Simulation summary

Calculations on type-I clathrate Au3Ba4Ge20 with r²SCAN+rVV10 yield a cohesive energy (E_c) of 4.14 eV/atom.
Calculations on double perovskite tricalcium tungstate with HSE06 hybrid DFT yield a V/N of 13 Å3/atom. In experiments on it, the volume is 12.91 Å³/atom (diffraction).
With revPBE, we obtain for rutile titanium(IV) oxide (space group No. 136) a V/N of 11 Å3/atom. In experiments on TiO2 (P42/mnm), the volume is 10.39 Å³/atom (diffraction).
Calculations on C15 HfCo2 (space group Fd-3m) with rev-vdW-DF2 yield a V/N of 13 Å3/atom. When HfCo2 (Fd-3m) is measured, the volume is 13.68 Å³/atom (diffraction).